{"compound": "Sc6RuGa2 (10-10)", "space_group": "P-62m, no. 189", "system": "d_slab = 6.6 Å", "method": "r2SCAN+SOC", "DOS near E_F (about ±0.2 eV) [states/eV per atom]": 1.267}
{"compound": "CaTi2O4", "space_group": "Cmcm, no. 63", "system": "Ga_Ti, 1 of 12 replaced", "method": "r²SCAN", "DOS near E_F (about ±0.4 eV) [states/eV per atom]": 0.390}
{"compound": "scheelite-type CaMoO4", "space_group": "I41/a", "method": "GW (G0W0 from r2SCAN)", "calculated largest energy gap near the Fermi level [eV]": 5.791, "calculated E_LUMO − E_HOMO [eV]": 5.791, "measured": "band gap = 3.87 eV (powder, optical band gap)"}
{"compound": "Mg11YCu", "space_group": "C2/m, no. 12", "system": "Li_Mg (next to 1 Cu, 9 Mg and 2 Y), x_Li = 9.09%", "method": "MS-B86bl", "DOS near E_F (about ±0.4 eV) [states/eV per atom]": 0.493}
{"compound": "In2GaAl3P6", "space_group": "Pm, no. 6", "system": "V_Al^0 (site 1 of 3), 24-site supercell, all Δμ = 0 relative to the elemental phases", "method": "r2SCAN+rVV10", "E_f [eV]": 5.16}
{"compound": "BaPdP (11-20)", "space_group": "P-6m2, no. 187", "system": "d_slab = 10.4 Å", "method": "r2SCAN+SOC", "vacuum work function [eV]": 3.08}
{"compound": "RuNi2Cu (11-20)", "space_group": "P-6m2, no. 187", "system": "d_slab = 6.4 Å", "method": "r²SCAN", "remark": "doubtful: it includes the strain energy of another functional's geometry", "γ_surf [J/m^2]": 2.50}
{"compound": "HfSb2", "space_group": "P4/nmm", "system": "neutral Hf vacancy, 24-atom cell", "method": "HSE06", "DOS near E_F (about ±0.4 eV) [states/eV per atom]": 0.375}